{"formula": "beta-GaSe", "case": "free-standing 2D crystal, 2L", "xc": "r²SCAN+D4", "electron affinity [eV]": 3.7, "observed": "GaSe (phase not stated): electron affinity 3.35 eV"}
{"formula": "In3P2As", "sg": "P3m1", "case": "neutral Vac_In center (site 6 of 6), 36-site supercell", "xc": "r²SCAN+D3(BJ)", "computed widest gap near the Fermi level [eV]": 0.549, "computed gap between filled and empty levels [eV]": 0.000}
{"formula": "HfZr3N4", "sg": "Imm2", "case": "Cl_N center (next to 2 Hf and 4 Zr), x_Cl = 25%", "xc": "rev-vdW-DF2", "density of states within about 0.4 eV of the Fermi level [states/eV per atom]": 0.400}
{"formula": "B6P4SbAs", "sg": "C222", "xc": "DFT (LDA)", "remark": "doubtful: it includes the strain energy of another functional's geometry", "energy of mixing from B3P2As and B3P2Sb in the I-4m2 structure [meV/atom]": 7.390}
{"formula": "BaSrHf6O12", "sg": "R3m", "xc": "DFT-PBEsol", "remark": "doubtful: it includes the strain energy of another functional's geometry", "formation energy [eV per atom]": -2.9}
{"formula": "epsilon-Ti2N (1 0 0)", "sg": "P42/mnm", "case": "9.8 Å thin film", "xc": "DFT-PBE", "remark": "doubtful: it includes the strain energy of another functional's geometry", "surface energy [J/m²]": 2.7}
{"formula": "ScInN2", "sg": "I41/amd", "case": "neutral In_Sc center, pure-element reservoirs, 32-atom supercell", "xc": "PET-MAD-S 1.6 (machine-learned potential)", "formation energy [eV]": 4.6}
{"formula": "HfMoCN (11-20)", "sg": "P3m1", "case": "7.4 Å thin film", "xc": "DFT (LDA)", "density of states within about 0.2 eV of the Fermi level [states/eV per atom]": 0.545}
{"formula": "CoCu", "case": "thin (11-20)-oriented layer, t ≈ 7 Å, outermost Co atoms replaced with Ni", "xc": "DFT-PBEsol", "work function [eV]": 4.5}
{"formula": "Pt2Al3", "sg": "P-3m1", "case": "(10-10) surface, 3.6 Å film", "xc": "DFT-PBEsol", "surface energy [J/m²]": 2.1}
{"formula": "PdAu3", "sg": "I4/mmm", "xc": "DFT-PBEsol", "density of states within about 0.4 eV of the Fermi level [states/eV per atom]": 0.328}
{"formula": "Na2MgZnAs2", "sg": "P-4m2", "case": "Al_Zn center, (001)-oriented, in-plane biaxial strain of -2%, 1 of 4 sites doped", "xc": "DFT-PBEsol", "lattice constant a [Å]": 4.138, "lattice constant c [Å]": 7.266, "mean distance from the doped site to its 8 nearest neighbours [Å]": 2.775, "change in volume per atom [%]": 0.929}
{"formula": "Ni2SeS", "sg": "P-6m2", "case": "(11-20) surface, 3.6 Å film", "xc": "DFT (LDA)", "remark": "doubtful: it includes the strain energy of another functional's geometry", "surface energy [J/m²]": 0.4}
{"formula": "Hg", "case": "thin (001)-oriented layer, ca. 8 Å thick", "xc": "DFT-PBE", "lattice constant a [Å]": 3.848, "mean distance to the nearest neighbour [Å]": 3.534, "height between the outermost atoms [Å]": 6.772}
{"formula": "GeBi2Te4", "sg": "R-3m", "case": "sheet, 2 layers", "xc": "rev-vdW-DF2", "ionization potential [eV]": 5.0}
{"formula": "Ge3Sn (10-10)", "sg": "P-3m1", "case": "10.8 Å layer with hydrogen surface passivation", "xc": "DFT-PBEsol", "distance between the film's outermost nuclei other than H [Å]": 9.721, "shortest distance between two atoms other than H [Å]": 2.441}
{"formula": "Ti3Ta3C4Si2", "sg": "P3m1", "xc": "DFT-PBE", "lattice constant a [Å]": 3.127, "lattice constant c [Å]": 17.79}
{"formula": "RuNiAl2", "sg": "P4/mmm", "xc": "DFT-PBE", "density of states within about 0.2 eV of the Fermi level [states/eV per atom]": 0.353, "mean Fermi velocity [10⁵ m/s]": 5.315}
{"formula": "GeSb2S2Te2", "case": "neutral Te_S center (3-fold site) in a sheet, pure-element reservoirs, 28-atom supercell", "xc": "PET-OMat-S (machine-learned potential)", "formation energy [eV]": 0.0}
{"formula": "cerussite (PbCO3)", "case": "(0 1 0) surface plane, 5.2 Å thin film", "xc": "SCAN", "ionization potential [eV]": 7.0}
{"formula": "Bi2Sb2S3Te3", "sg": "Cm", "case": "sheet, 1 layer", "xc": "PET-OMat-S+D3(BJ) (machine-learned potential)", "cleavage energy [J/m²]": 0.4}
{"formula": "NbFeSb half-Heusler (1 1 0)", "case": "6.2 Å thin film", "xc": "PET-OMat-S (machine-learned potential)", "surface energy [J/m²]": 1.8}
{"formula": "brucite MgH2O2", "sg": "P-3m1", "case": "sheet, 2 layers", "xc": "r²SCAN+D3(BJ)", "electron affinity [eV]": 0.6}
{"formula": "Fe3Sn (1 1 0)", "sg": "Fm-3m", "case": "8.4 Å thin film", "xc": "DFT-PBEsol", "net magnetic moment [μB per atom]": 1.8}
{"formula": "MgZnO2", "sg": "P2", "xc": "DFT-PBEsol", "lattice constant a [Å]": 5.193, "lattice constant b [Å]": 6.000, "lattice constant c [Å]": 5.202, "β of the conventional cell [°]": 109.5}
{"formula": "TiSnS4 (1 1 0)", "sg": "Imma", "case": "5.1 Å thin film", "xc": "DFT-HSE06", "computed smallest direct gap [eV]": 1.778}
{"formula": "CdZnS2", "sg": "P3m1", "case": "neutral Vac_S center (next to 3 Cd and 1 Zn), 36-site supercell", "xc": "HSEsol", "computed widest gap near the Fermi level [eV]": 2.775, "computed gap between filled and empty levels [eV]": 2.775}
{"formula": "CsHgBr3", "sg": "P63/mmc", "xc": "DFT-PBEsol", "volume [Å³ per atom]": 35, "observed": "CsHgBr3 (P32): volume 37.04 Å³/atom (296 K, diffraction)"}
{"formula": "RuNiAl4 (11-20)", "sg": "R-3m", "case": "4.0 Å thin film", "xc": "DFT (LDA)", "remark": "doubtful: it includes the strain energy of another functional's geometry", "surface energy [J/m²]": 1.7}
{"formula": "AgBP2S6", "sg": "C2", "case": "free-standing 2D crystal, 3L", "xc": "r²SCAN+rVV10", "electron affinity [eV]": 4.5}
{"formula": "ZnSnO3", "sg": "C2/m", "xc": "HSE06@PBE", "computed smallest direct gap [eV]": 2.447, "observed": "ZnSnO3 (R-3): band gap 3.7 eV (powder, optical absorption)"}
{"formula": "HfTiO4", "sg": "P21", "xc": "DFT-PBEsol", "formation energy [eV per atom]": -3.4, "observed": "HfTiO4 (orthorhombic alpha-PbO2 type, disordered, Pbcn): formation enthalpy -2034 kJ/mol (powder, 298 K, oxide-melt solution calorimetry with tabulated oxide enthalpies)"}